Simulation summary

Q: What does PBE+D3(BJ) give for WMoS3Se (Cm) (+6.75% shear strain between [001] and [010])?
A: The computed minimum direct band gap is 1.504 eV.

Task: estimate the optB86b-vdW result for a sheet of Bi2As2SeTe5.
Answer: computed minimum direct band gap 0.973 eV

Q: What does GGA-PBE give for ordered Mg3P0.5As1.5 (R-3m)?
A: The computed minimum direct band gap is 0.807 eV.

Task: estimate the HSE06@PBE result for WSTe (R3m).
Answer: computed minimum direct band gap 2.177 eV

Task: estimate the GGA-PBE result for Ga2AlP3 (P3m1).
Answer: computed minimum direct band gap 1.756 eV

Q: What does r2SCAN+D3(BJ) give for γ-InSe (R3m)?
A: The computed minimum direct band gap is 0.818 eV.
When InSe (R3m) is measured, the smallest direct gap is 1.35 eV (rhombohedral).

Q: What does r²SCAN give for a sheet of Hf3TiS8 (+1% biaxial strain in its plane)?
A: The computed minimum direct band gap is 1.025 eV.

Task: estimate the GGA-PBEsol result for β-quartz silica.
Answer: computed minimum direct band gap 5.655 eV
When SiO2 (P42/mnm) is measured, the optical gap is 8.75 eV (single crystal, 290 K, optical absorption threshold).

Q: What does DFT-LDA give for YGe2SbTe5 (P3m1)?
A: The computed minimum direct band gap is 0.549 eV.

Task: estimate the rev-vdW-DF2 result for Ge2O3H2 (R-3) (+1.5% shear strain between [11-20] and [1-100]).
Answer: computed minimum direct band gap 4.506 eV

Task: estimate the GGA-PBEsol result for Cd3SeTe2 (Imm2) (+1.5% biaxial strain in the (010) plane).
Answer: computed minimum direct band gap 0.447 eV

Task: estimate the GFN1-xTB (tight binding) result for HfSi5N8 (Pm) (+2.4% biaxial strain in the (001) plane).
Answer: computed minimum direct band gap 1.819 eV